DFT results

- HfSe2 (P21/c): DFT-PBE (remark: doubtful) ε∞ (isotropic average) 13.41, n∞ (orientational average) 3.662 [lab value: HfSe2 (CdI2 type, P-3m1): electronic permittivity = 8.05 (in the basal plane, 298 K, infrared reflectance); HfSe2 (P-3m1): refractive index = 2.84 (at 589 nm, only one index listed)]
- Pb2ZrTiO6 (I4mm), +1.6% [001] uniaxial strain: DFT-PBEsol ε∞ (isotropic average) 6.756, n∞ (orientational average) 2.599, refractive index difference ne − no -0.072 [lab value: PbZr0.5Ti0.5O3 (alloy, P4mm): refractive index = 2.54 (film, ellipsometry at 633 nm); PbZr0.5Ti0.5O3 (perovskite, P4mm): electronic permittivity = 5.64 (film, spectroscopic ellipsometry)]